DFT results

| crystal | symmetry | case | method | remark | result | experimental value |
|---|---|---|---|---|---|---|
| cubic RbCaF<sub>3</sub> | - | - | vdW-DF2 | - | elastic stiffness c33 109 GPa; elastic stiffness c44 20.5 GPa; elastic stiffness c66 20.5 GPa | - |
| LuIr2 | Fd-3m | on the r2SCAN structure | RPA | - | crystal cohesive energy 6.93 eV per atom | - |
| rock-salt CaTe | Fm-3m | - | rVV10 | - | shear modulus of a randomly oriented polycrystal 24.6 GPa; tensile modulus (isotropic) 60.8 GPa; ν (polycrystalline) 0.237; elastic stiffness c11 86.8 GPa; elastic stiffness c12 14.4 GPa; elastic stiffness c13 14.4 GPa | - |
| PbCl2-type SnCl<sub>2</sub> | - | - | DFT-PBE | - | unit-cell edge length a 8.134 Å; cell length b 4.293 Å; lattice constant c 10.602 Å | a = 7.793, b = 4.43, c = 9.207 Å (diffraction, on the paper's own axes) |
| Magnéli phase V<sub>5</sub>O<sub>9</sub> | - | - | RPBE | - | magnetic moment per atom 0.50 μ_B/atom | - |
| Al | Fm-3m | - | r²SCAN, at 300 K with vibrations | - | average volume per atom 16.2 A^3/atom | volume = 16.60 Å³/atom (diffraction) |
| La-Cu compound LaCu<sub>2</sub> | #191 | - | DFT-r2SCAN | - | heat of formation -0.20 eV per atom | - |
| monoclinic LaPO<sub>4</sub> | - | - | vdW-DF-cx | - | heat of formation -3.14 eV per atom | formation enthalpy = -1912.5 kJ/mol (monoclinic, 298 K) |
| Ce-Pd-Bi compound Ce<sub>3</sub>Pd<sub>3</sub>Bi<sub>4</sub> | #220 | - | optB86b-vdW | - | Ce spin moment 0.00 μ_B | - |
| Cs<sub>2</sub>AgVS<sub>4</sub> (cesium silver vanadium sulfide) | #70 | - | optB88-vdW | - | heat of formation -1.11 eV per atom | - |
| Mn<sub>3</sub>Ta<sub>2</sub>O<sub>8</sub> (manganese tantalum oxide) | #88 | using the r2SCAN+U-optimized structure | r²SCAN0 | - | calculated minimum direct band gap 5.05 eV | - |
| orthoferrite YFeO<sub>3</sub> | - | using the r2SCAN+U-optimized structure | B3LYP | - | calculated VBM–CBM gap 3.55 eV | band gap = 2.58 eV (indirect, n-type) |
| rock-salt KBr | Fm-3m | - | MS2 | without LO-TO splitting | ω<sub>max</sub>(Γ) 113 1/cm | KBr (Fm-3m): highest zone-centre phonon = 115 cm⁻¹ (film, far-infrared transmission) |
| Fe<sub>3</sub>P (iron phosphide) | #82 | - | DFT-PBEsol | - | bulk modulus K 210 GPa | bulk modulus = 159 GPa (tetragonal schreibersite, powder, 300 K, synchrotron X-ray diffraction in diamond anvil cell) |
| NiSO4 | Cmcm | - | HSEsol | - | calculated VBM–CBM gap 4.88 eV | - |
| rock salt NbC | - | - | LAK | - | unit-cell edge length a 4.510 Å | a = 4.471 Å (before irradiation) |
| spinel Tm<sub>2</sub>CdS<sub>4</sub> | - | - | PBE+D3 | - | unit-cell edge length a 11.056 Å | a = 11.085 Å (spinel) |
| Cs2Ba3(P2O7)2 | P212121 | - | PBE0 | - | calculated VBM–CBM gap 7.27 eV | - |
| cubic Cs<sub>2</sub>SnBr<sub>6</sub> | - | - | vdW-DF3-opt2 | - | average volume per atom 34.6 A^3/atom | - |
| H<sub>4</sub>B<sub>2</sub>O<sub>4</sub> | #14 | - | optB88-vdW | - | average volume per atom 8.7 A^3/atom | volume = 8.98 Å³/atom (273 K, diffraction) |
| Pb3Bi2S6 | Cmcm | - | MS2 | - | heat of formation -0.45 eV per atom | - |
| AuGa2 | Fm-3m | - | DFT-HSE06 | - | unit-cell edge length a 6.134 Å | a = 6.06 Å (C1 (fluorite or antifluorite type)) |
| rhombohedral Bi | #166 | - | DFT-r2SCAN | - | longitudinal sound velocity 2.24 km/s; transverse elastic wave velocity 1.21 km/s; Debye temperature 114 K | longitudinal speed of sound = 2.18 km/s (plate (bulk) velocity), transverse speed of sound = 1.1 km/s (293 K, isotropic solid), Debye temperature = 119 K (rhombohedral) |
| wurtzite-stannite Cu<sub>2</sub>MgSiS<sub>4</sub> | - | - | BLYP | - | average volume per atom 20.1 A^3/atom | volume = 18.83 Å³/atom (293 K, diffraction) |
| Mn3Al2Si3O12 | Ia-3d | - | r²SCAN+D3 | D3 may have made this false | Mn spin moment 4.31 μ_B | - |
| natisite-type Li<sub>2</sub>TiGeO<sub>5</sub> | - | - | BLYP | - | high-frequency dielectric constant ε<sub>∞</sub> 3.64 | - |
| B20 MnSi | P213 | - | r²SCAN+rVV10 | - | average volume per atom 11.8 A^3/atom | volume = 11.82 Å³/atom (diffraction) |
| MnGeAs2 | I-42d | - | DFT-PBEsol | - | average volume per atom 22.4 A^3/atom | - |
| YCl<sub>3</sub> (yttrium chloride) | #12 | - | DFT-r2SCAN | - | calculated minimum direct band gap 5.39 eV | - |
| orthorhombic perovskite NaOsO<sub>3</sub> | - | - | DFT-HSE06 | - | calculated minimum direct band gap 1.78 eV | band gap = 0.1 eV (extrapolated to 0 K, by optical conductivity) |
| LuCd4O(BO3)3 | Cm | - | DFT-PBE | - | calculated VBM–CBM gap 1.95 eV | - |
| bismoclite (BiOCl) | - | - | r²SCAN+D3 | - | heat of formation -1.48 eV per atom | formation enthalpy = -366.9 kJ/mol, or -1.268 eV/atom (tetragonal, 298 K) |